[PBE+U] monoclinic NaSrMnF₆ [C2/c]: cell volume per atom = 15.6 Å3/atom
[GGA-PBEsol] orthorhombic BAlAsSb [Pmm2]: cell volume per atom = 20.5 Å3/atom
[GGA-PBE] tetragonal Y₂Sc₂BN₅ [I4/mmm]: cell volume per atom = 12.5 Å3/atom
[PET-OMat-S (machine-learned potential)] hcp Cd: cell volume per atom = 22.7 Å3/atom [measured: volume 21.59 Å³/atom (diffraction)]
[GGA-PBE] cubic Pb₂SbTaO₆ [Fm3̄m]: cell volume per atom = 15.3 Å3/atom
[GGA-PBEsol] tetragonal KAlTe₂ [I4/mcm], +1% biaxial strain in the (001) plane: cell volume per atom = 31.7 Å3/atom
[GGA-PBEsol] orthorhombic Li₄SnSiSb₄ [Amm2]: cell volume per atom = 23.4 Å3/atom
[PBE+D4] AuBr [P42/ncm], -4.5% uniaxial strain along [100]: cell volume per atom = 27.1 Å3/atom [measured: unstrained AuBr (P42/ncm): volume 28.02 Å³/atom (diffraction)]
[PET-OMat-S (machine-learned potential)] monoclinic Tl₃AsSe₂S [Cm], +0.75% biaxial strain in the (001) plane: cell volume per atom = 31.1 Å3/atom
[PET-OMat-S (machine-learned potential)] Na4Mg2SeS3 [Fmm2], +3% uniaxial strain along [010]: cell volume per atom = 26.4 Å3/atom
[r²SCAN] rocksalt LaSb: cell volume per atom = 35.3 Å3/atom [measured: volume 34.35 Å³/atom (diffraction)]
[PET-OMAD-S (machine-learned potential)] orthorhombic Ga₄TeSeS₂ [Fmm2], -0.5% uniaxial strain along [001]: cell volume per atom = 22.6 Å3/atom
[DFT-LDA] trigonal GeSi₂ [P3̄m1], +1% biaxial strain in the (0001) plane: cell volume per atom = 20.6 Å3/atom
[PET-OMAD-S (machine-learned potential)] Nb3Ir [Pm-3n], -2.4% biaxial strain in the (001) plane: cell volume per atom = 16.2 Å3/atom [measured: unstrained Nb3Ir (Pm-3n): volume 16.92 Å³/atom (diffraction)]
[GGA-PBE] Hf3Sb2S3 [P-62m]: cell volume per atom = 23.1 Å3/atom
[GGA-PBEsol] orthorhombic MgZr₂O₅ [Cmcm], +1.5% biaxial strain in the (001) plane: cell volume per atom = 13.6 Å3/atom